Simulation summary

EuIrGe3 (space group I4mm, no. 107)
functional: AM05
volume: 19.2 Å³ per atom

CrB-type ZrNi
functional: vdW-DF3-opt2
volume: 16.4 Å³ per atom
experiment: volume = 16.65 Å³/atom (diffraction)

BiTeI (space group P3m1, no. 156)
functional: rev-vdW-DF2
ΔH_f: -0.35 eV atom⁻¹
experiment: formation enthalpy = -82.58 kJ/mol (298 K, EMF data of Aliev and Babanly 2008)

Rb (space group Im-3m, no. 229)
functional: revPBE+D3
volume: 89.8 Å³ per atom
experiment: volume = 88.23 Å³/atom (77 K, diffraction)